PW91 run on MnTe (manganese telluride) (space group Fm3̄m), ↑↓↑↓ spin stacking of (111) planes finished: total magnetic moment per atom = 0.00 μ_B/atom
HSE run on VOBr (vanadium(III) oxybromide), 2D sheet, both in-plane lattice constants changed by +1.5% finished: total magnetic moment per atom = 0.67 μ_B/atom
TPSS run on chromium tantalum nitride CrTaN₂ (space group P4/mmm), ↑↓↑↓ spin stacking of (001) planes finished: total magnetic moment per atom = 0.00 μ_B/atom
GGA-PBE run on high-temperature hexagonal cesium copper trichloride, under 1 GPa pressure finished: total magnetic moment per atom = 0.20 μ_B/atom
GGA-PBEsol run on W-Ru-Fe compound W₂RuFe₃ (space group Ama2), +1% (010) biaxial strain, out-of-plane dimension fixed (remark: doubtful) finished: total magnetic moment per atom = 0.36 μ_B/atom
PBE+U run on sodium cobalt bismuth oxide NaCo₂BiO₄ (space group P4/nmm) finished: total magnetic moment per atom = 0.00 μ_B/atom
MS2 run on titanium vanadium oxide TiVO₄ (space group Cmmm), in the unit cell of TiNbO₄ finished: total magnetic moment per atom = 0.17 μ_B/atom
PBE+U run on CsNiBO3 (space group P212121) finished: total magnetic moment per atom = 0.00 μ_B/atom
GGA-PBEsol run on Co-Ni-Cu compound CoNiCu₂ (space group P3m1) finished: total magnetic moment per atom = 0.46 μ_B/atom
r²SCAN run on tungsten vanadium oxide WVO₄ (space group Cmmm), ↑↓↑↓ spin stacking of (001) planes finished: total magnetic moment per atom = 0.00 μ_B/atom
LDA run on calcium manganese cobalt oxide Ca₂MnCoO₆ (space group P4/mmm) finished: total magnetic moment per atom = 0.48 μ_B/atom
WC run on Co3GaN (space group Pm-3m) finished: total magnetic moment per atom = 0.49 μ_B/atom
SCAN run on iron cobalt boride FeCoB (space group Fmmm) finished: total magnetic moment per atom = 1.20 μ_B/atom
GGA-PBEsol run on MnO (manganese(II) oxide) (space group R3̄m), uniaxial strain ∥ [112̄0]: -1% finished: total magnetic moment per atom = 0.00 μ_B/atom
PBE+D3(BJ) run on gallium vanadium telluride GaVTe₄ (space group P6̄m2) finished: total magnetic moment per atom = 0.13 μ_B/atom
r²SCAN run on CaRuO₃ (calcium ruthenium trioxide) (space group I4/mcm) finished: total magnetic moment per atom = 0.40 μ_B/atom
BLYP run on YCrO3 (space group Pnma) (remark: not the ground state) finished: total magnetic moment per atom = 0.60 μ_B/atom
GGA-PBEsol run on Co-Ir compound Co₃Ir (space group Pmm2) finished: total magnetic moment per atom = 1.33 μ_B/atom
GGA-PBE run on Fe₂P (diiron phosphide) (space group Fm3̄m), in the unit cell of Ir₂P finished: total magnetic moment per atom = 0.96 μ_B/atom [measured: unstrained Fe2P (hexagonal Fe2P type, P-62m): saturation moment per atom 0.9567 μB (magnetisation)]
GGA-PBEsol run on Co-Fe compound Co₃Fe (space group Pm3̄m), in the unit cell of Pt₃Fe finished: total magnetic moment per atom = 2.04 μ_B/atom
revPBE run on Co-Ag compound CoAg₂ (space group P3̄m1), in the unit cell of CoCu₂ finished: total magnetic moment per atom = 0.43 μ_B/atom
SCAN run on Ti-W-Ni compound TiWNi₄ (space group F4̄3m) finished: total magnetic moment per atom = 0.40 μ_B/atom
PW91 run on CeGa2Al2 (space group I4/mmm) finished: total magnetic moment per atom = 0.15 μ_B/atom
GGA-PBE run on Y-Zr-Ni compound Y₄ZrNi₂₅ (space group Cmmm) finished: total magnetic moment per atom = 0.25 μ_B/atom
GGA-PBEsol run on tetragonal diiron arsenide (space group P4/nmm), (001)-plane biaxial strain: +1.5% finished: total magnetic moment per atom = 1.11 μ_B/atom
GGA-PBEsol run on cesium potassium holmium chloride Cs₂KHoCl₆ (space group Fm3̄m) finished: total magnetic moment per atom = 0.40 μ_B/atom
GGA-PBEsol run on manganese nickel silicide Mn₂NiSi (space group I4̄m2) (remark: doubtful) finished: total magnetic moment per atom = 0.11 μ_B/atom
GGA-PBE run on CuWO₄ (copper tungstate) (space group P1̄), uniaxial strain ∥ [010]: -0.5% (remark: doubtful) finished: total magnetic moment per atom = 0.17 μ_B/atom
vdW-DF2 run on Mn₂Rh₂SbPb₃ (space group Pm) finished: total magnetic moment per atom = 0.00 μ_B/atom
GGA-PBEsol run on Mn-Fe-Ni compound MnFeNi₂ (space group Pmm2), uniaxial strain ∥ [100]: -1.2% finished: total magnetic moment per atom = 1.18 μ_B/atom
GGA-PBEsol run on MnAs (manganese arsenide) (space group P6₃/mmc) finished: total magnetic moment per atom = 1.23 μ_B/atom [measured: saturation moment per atom 1.7 μB (NiAs type, extrapolated to 0 K, magnetization)]
HSE run on hafnium zirconium vanadium sulfide Hf₂ZrVS₈ (space group P3̄m1) finished: total magnetic moment per atom = 0.08 μ_B/atom